{"formula": "W₄CoAg", "sg": "R3̄m", "xc": "PBEsol", "net spin moment [μ_B/atom]": 0.1}
{"formula": "GeSiN₂O", "sg": "Cm", "case": "-1.5% biaxial strain in the (001) plane, other dimensions held", "xc": "PET-OMat-S (machine-learned potential)", "lowest Γ-point phonon frequency excluding acoustic modes (imaginary reported as negative) [cm^-1]": 204.1}
{"formula": "AlBN2", "sg": "R3m", "case": "-1% biaxial strain in the (0001) plane", "xc": "PBE", "ΔE vs. the undeformed cell [meV atom⁻¹]": 3.100, "⟨σ_∥⟩ (tension positive) [GPa]": -5.825}
{"formula": "Sn4C3Ge", "sg": "Amm2", "xc": "PET-MAD-S 1.6 (machine-learned potential)", "lowest Γ-point phonon frequency excluding acoustic modes (imaginary reported as negative) [cm^-1]": 54.25}
{"formula": "HfSnS2Se2", "sg": "Pm", "xc": "PBE+D3(BJ)", "minimum first-shell distance around Hf [angstrom]": 2.496, "longest Hf bond length in the first coordination shell [angstrom]": 2.745}
{"formula": "La₂YSc₃O₉", "sg": "P3̄m1", "xc": "PBE", "calculated E_g (direct) [eV]": 2.712}
{"formula": "AlB₃N₂P₂", "sg": "Pmm2", "xc": "PBEsol", "remark": "doubtful", "density of states within about 0.2 eV of the Fermi energy [states/eV per atom]": 0.107}
{"formula": "GeSiCSn", "sg": "P3m1", "xc": "optB88-vdW", "remark": "doubtful: it includes the strain energy of another functional's geometry", "enthalpy of formation [eV per atom]": 0.4}
{"formula": "PbSnO₂", "sg": "P4/nmm", "case": "-0.8% biaxial strain in the (001) plane", "xc": "PET-OMAD-S+D3(BJ) (machine-learned potential)", "lowest Γ-point phonon frequency excluding acoustic modes (imaginary reported as negative) [cm^-1]": 45.09}
{"formula": "KF", "sg": "Fm3̄m", "case": "-2% uniaxial strain along [001]", "experimental value": "unstrained KF (NaCl type, Fm-3m): static permittivity = 5.5 (infrared reflectivity oscillator fit)", "xc": "PBE+D3(BJ)", "static ε_r": 6}
{"formula": "B₂NAs", "sg": "P6̄m2", "xc": "rev-vdW-DF2", "volume [Å³ per atom]": 13}
{"formula": "CdHgTe₂", "sg": "P4/mmm", "case": "+0.75% uniaxial strain along [001]", "xc": "PET-OMat-S (machine-learned potential)", "ΔE vs. the undeformed cell [meV atom⁻¹]": 0.323, "applied uniaxial stress (σ > 0 for tension) [GPa]": 0.474}
{"formula": "Cu₂InAlO₄", "sg": "P3̄m1", "case": "on the lattice of Cu2InGaO4", "xc": "MACE-MPA-0 (machine-learned potential)", "bulk modulus [GPa]": 115}
{"formula": "Bi2Te3", "case": "sheet", "xc": "PBEsol", "calculated band gap [eV]": 1.0}
{"formula": "NiAsS₃", "case": "isolated sheet, on the lattice of NiPS3", "xc": "revPBE", "net spin moment [μ_B/atom]": 0.4}
{"formula": "Bi₃Sb", "sg": "Pm", "xc": "LDA", "lowest Γ-point phonon frequency excluding acoustic modes (imaginary reported as negative) [cm^-1]": 24.46}
{"formula": "In₂CuCl₃", "sg": "P3̄m1", "xc": "PET-OMat-S (machine-learned potential)", "remark": "doubtful: it relaxed to a cell whose proportions differ from the given one's by over 8%; without LO-TO splitting", "maximum zone-center phonon frequency (no LO-TO splitting) [cm^-1]": 196}
{"formula": "Si₂TeS₃", "sg": "C2", "xc": "PBE0", "calculated E_g (direct) [eV]": 3.699}
{"formula": "AuMnC2O6", "sg": "R-3", "case": "at 20 GPa", "xc": "WC", "net spin moment [μ_B/atom]": 0.2}
{"formula": "δ-WN", "case": "+1% biaxial strain in the (0001) plane", "experimental value": "unstrained WN (P-6m2): volume = 10.23 Å³/atom (diffraction)", "xc": "LDA", "volume [Å³ per atom]": 10}
{"formula": "BaPbTi2O6", "sg": "P4/mmm", "case": "-2.25% biaxial strain in the (001) plane", "xc": "LDA", "calculated band gap [eV]": 1.7}
{"formula": "MnFe₂CoNi₈", "sg": "P4/mmm", "case": "-3% uniaxial strain along [001]", "xc": "PET-OMat-S (machine-learned potential)", "ΔE vs. the undeformed cell [meV atom⁻¹]": 4.667, "applied uniaxial stress (σ > 0 for tension) [GPa]": -4.296}
{"formula": "InGa3P4", "sg": "R3m", "case": "+3% biaxial strain in the (0001) plane, other dimensions held", "xc": "PBEsol", "lowest Γ-point phonon frequency excluding acoustic modes (imaginary reported as negative) [cm^-1]": 53.07}
{"formula": "Hg₂MgZn₃Se₆", "sg": "P1", "case": "P1 order with 43% unlike pairs", "xc": "PET-MAD-S 1.6 (machine-learned potential)", "enthalpy of formation [eV per atom]": -0.8}
{"formula": "Mn₂Al₂PbSn", "sg": "P4mm", "xc": "MACE-MPA-0 (machine-learned potential)", "enthalpy of formation [eV per atom]": 0.0}
{"formula": "MnS", "sg": "P6₃/mmc", "xc": "LDA (VWN)", "remark": "not the ground state; doubtful", "⟨v_F⟩ [10⁵ m/s]": 3.671}
{"formula": "CsI", "sg": "Fm3̄m", "experimental value": "CsI (Pm-3m): volume = 47.62 Å³/atom (diffraction)", "xc": "PBEsol", "volume [Å³ per atom]": 56}
{"formula": "CdBr₂", "case": "isolated sheet, on the lattice of HgBr2", "xc": "PBE+D3(BJ)", "electron effective mass m* [mₑ]": 0.61}
{"formula": "1T-SnSSe", "xc": "LDA", "G_VRH [GPa]": 23.94, "E_Hill [GPa]": 60.79, "elastic tensor component C11 [GPa]": 121.1, "elastic tensor component C12 [GPa]": 35.20, "elastic tensor component C13 [GPa]": 26.03}
{"formula": "LiCuCl₂", "sg": "P3m1", "xc": "GW (G0W0@LDA)", "calculated band gap [eV]": 3.1}
{"formula": "HfZrNb₂O₈", "sg": "C222", "xc": "MACE-MPA-0 (machine-learned potential)", "bulk modulus [GPa]": 136}
{"formula": "Ge₂SiN₄", "sg": "Pm", "xc": "B3LYP", "calculated E_g (direct) [eV]": 5.138}